Formula; Space group; System; Functional; Remark; Result; experimental value
triclinic NbO2(1 0 0) slab; P-1; slab thickness = 8.3 Å; vdW-DF2; -; vacuum work function 4.56 eV; -
monoclinic Sr2Zn2As3; C2/m; mercury atom occupying a zinc lattice site (site 1 of 2), on 1 of 12 sublattice sites; SG4; doubtful: it includes the strain energy of another functional's geometry; substitutional energy 0.52 eV; -
tetragonal YBiO2I2; P4mm; -; r2SCAN+rVV10; doubtful: it includes the strain energy of another functional's geometry; enthalpy of formation -2.23 eV per atom; -
Y4AsSe3; Pm-3m; Cl substituting for Se, 1 in 12; r2SCAN+SOC; -; D(E) averaged from about 0.4 eV below to about 0.4 eV above EF 0.451 states/eV per atom; -
monoclinic LaSb2(0 1 0) slab; P21/c; slab thickness = 3.6 Å; HISS; -; calculated band gap 0.00 eV; bulk LaSb2 (Cmce): band gap = 0 eV (a metal, no gap)
tetragonal Li2BaSiTe4; I-42m; -; LDA; -; calculated band gap 0.66 eV; -
hexagonal ZrNiGe; P63mc; -; TASK; -; D(E) averaged from about 0.2 eV below to about 0.2 eV above EF 0.229 states/eV per atom; -
Au2Sb; P63/mmc; -; rMS-RPBEl; -; D(E) averaged from about 0.4 eV below to about 0.4 eV above EF 0.374 states/eV per atom; -
tetragonal MnFeAl; P4/nmm; -; MVS; -; "D(E) averaged from about 0.2 eV below to about 0.2 eV above EF 0.762 states/eV per atom; spin polarisation in the vicinity of the Fermi level -42.78 %; largest atomic spin magnetic moment 2.998 μ_B"; -
rhombohedral Zr4CuC2N; R-3m; neutral carbon on the nitrogen site, vs. pure elements, 32 atoms/cell; r2SCAN+SOC; doubtful: it includes the strain energy of another functional's geometry; formation enthalpy 1.74 eV; -
monoclinic Sc6SbSe5; C2/m; -; r²SCAN; -; D(E) averaged from about 0.4 eV below to about 0.4 eV above EF 0.571 states/eV per atom; -
rhombohedral Ag6InAl; R-3; neutral indium vacancy, calculated in a cell of 32 atoms; GGA-PBEsol; -; D(E) averaged from about 0.4 eV below to about 0.4 eV above EF 0.301 states/eV per atom; -
orthorhombic Si4CGe3; Pmm2; neutral silicon on the germanium site (site 2 of 2), vs. pure elements, 32 atoms/cell; r²SCAN; -; formation enthalpy -0.02 eV; -
IrPt2Ni3Al6; P4mm; neutral Pt vacancy (next to 8 Al, 1 Ni and 5 Pt), 48-atom cell; r²SCAN; doubtful: a reported test of magnetic order or of stability may not show what is said of it; D(E) averaged from about 0.4 eV below to about 0.4 eV above EF 0.358 states/eV per atom; -
tetragonal Ba2Sn2S5O; I4/mmm; -; SevenNet-l3i5 (machine-learned potential); -; atomic volume 24.4 Å^3/atom; -
trigonal Ni9Hf4Ti5; P31m; -; WC; doubtful: it includes the strain energy of another functional's geometry; enthalpy of formation -0.40 eV per atom; -
tetragonal Fe2Pd3Au(1 1 0) slab; P4/mmm; slab thickness = 5.8 Å; HSE06; doubtful: it includes the strain energy of another functional's geometry; surface energy γ 1.38 J/m^2; -
In2Au2Sn; P-3m1; Li substituting for Au, 1 in 12; GGA-PBEsol; doubtful: it relaxed to a cell whose proportions differ from the given one's by over 8%; D(E) averaged from about 0.4 eV below to about 0.4 eV above EF 0.406 states/eV per atom; -
trigonal SrInAlGe2(11-20) slab; P3m1; slab thickness = 8.7 Å; HSE12s; -; calculated band gap 0.33 eV; -
rhombohedral Bi2ScAlO6; R3; -; SevenNet-0 (machine-learned potential); -; atomic volume 12.7 Å^3/atom; -
orthorhombic Cs4Cu2SbBi; Amm2; magnesium atom occupying a copper lattice site, on 1 of 8 sublattice sites; HSE06; doubtful: it includes the strain energy of another functional's geometry; substitutional energy 0.73 eV; -
monoclinic Sb4Te3; C2/m; manganese atom occupying an antimony lattice site (site 4 of 4), on 1 of 24 sublattice sites; rVV10; doubtful: the moment doesn't fit the electron count, so bands are partly filled on this k-mesh; calculated energy gap between occupied and unoccupied states 0.000 eV; -
tetragonal NpRh2Ge2; I4/mmm; -; HSE06; -; "D(E) averaged from about 0.4 eV below to about 0.4 eV above EF 0.331 states/eV per atom; spin polarisation in the vicinity of the Fermi level 5.97 %; largest atomic spin magnetic moment 3.878 μ_B"; -
orthorhombic MgGa; Cmcm; -; r²SCAN; -; atomic volume 19.6 Å^3/atom; MgGa (I41/a): volume = 19.16 Å³/atom (diffraction)